monoclinic Sc2GeSiO7 (space group Cm), using the Y2GeSiO7 cell parameters by HSEsol → calculated min. direct gap 5.935 eV
tetragonal KLiH2S2 (space group P-4m2), external pressure of 16 GPa by PBE+D3(BJ) → calculated min. direct gap 2.037 eV
GaAl2Sb3 (space group P3m1), +2.4% biaxial strain in the (10-10) plane, other dimensions held by PBE+SOC (remark: doubtful: the gap is so narrow that the bands may be crossed or inverted) → calculated min. direct gap 0.026 eV
β-quartz SiO2 by DFT-PBEsol → calculated min. direct gap 5.745 eV; vs experiment: SiO2 (P42/mnm): optical gap = 8.75 eV (single crystal, 290 K, optical absorption threshold)
rhombohedral AsSbSTe2 (space group R3m) by PBE+D3(BJ) → calculated min. direct gap 0.436 eV
O3-NaCoO2 (space group R-3m), +2.4% strain along the [1-100] axis, no transverse cell relaxation by DFT (LDA) → calculated min. direct gap 0.758 eV
hexagonal MgS (space group P63mc), biaxial ε∥ = -2.25%, (11-20) plane by GW (G0W0 from PBEsol) → calculated min. direct gap 4.979 eV
orthorhombic W3MoS8 (space group Imm2) by revTPSS → calculated min. direct gap 1.532 eV; vs experiment: Mo0.25W0.75S2 (alloy, P63/mmc): optical gap = 1.9 eV (1 layer, reflectance contrast at room temperature)
trigonal BeCd3S2Se2 (space group P3m1), biaxial ε∥ = +0.5%, (11-20) plane by HSE06@PBE → calculated min. direct gap 1.745 eV
tetragonal HgBr (space group I4/mmm), uniaxial strain ε = -1.6% along [100] by HSE06@PBE → calculated min. direct gap 3.348 eV
orthorhombic ScGaN2 (space group Pmmn) by MS2 → calculated min. direct gap 1.890 eV
rutile SnO2 (space group P42/mnm) by HSE06@PBE → calculated min. direct gap 3.046 eV; vs experiment: band gap = 3.6 eV (bulk)
BaCaZr2O6 (space group I-42m), on the lattice of SrCaZr2O6 by DFT (LDA) → calculated min. direct gap 3.804 eV
tetragonal CsNaF2 (space group P4/mmm) by DFT-PBE → calculated min. direct gap 4.116 eV
rhombohedral SiGe (space group R-3m), uniaxial strain ε = -1% along [11-20] by HSE03 → calculated min. direct gap 1.308 eV
zinc-blende CdS by HSE06@PBE → calculated min. direct gap 2.023 eV; vs experiment: band gap = 2.42 eV (sphalerite, 298 K)
monoclinic In2GaAl2Sb5 (space group Cm) by HSE06@PBE → calculated min. direct gap 0.910 eV
cubic CaF2 (space group Fm-3m), external pressure of 2.5 GPa by GW (G0W0 from PBE) → calculated min. direct gap 11.21 eV; vs experiment: CaF2 (fluorite, Fm-3m) at ambient pressure: smallest direct gap = 11.7 eV (single crystal, Γ15-Γ1 interband transition, above exciton peak, reflection spectra)
WMoS2Se2 (space group Pm), +3% biaxial strain in the (001) plane by HSE06@PBE → calculated min. direct gap 1.294 eV; vs experiment: WMoS2Se2 (alloy, P63/mmc): optical gap = 1.74 eV (nanostructure, UV-Vis absorbance)
trigonal Sr3SiSe (space group P3m1), external pressure of 2 GPa by r2SCANh → calculated min. direct gap 1.259 eV
GeBi2STe3, atomically thin sheet by DFT-PBE → calculated min. direct gap 0.528 eV
tetragonal SnSiO4 (space group I-4), using the GeSiO4 cell parameters by PBE0 → calculated min. direct gap 6.302 eV
cubic CdMgGa4O8 (space group F-43m), biaxial ε∥ = -2%, (001) plane by HSE06@PBE → calculated min. direct gap 3.917 eV
tetragonal HfZrO4 (space group P-4m2), external pressure of 16 GPa by DFT-r2SCAN → calculated min. direct gap 4.941 eV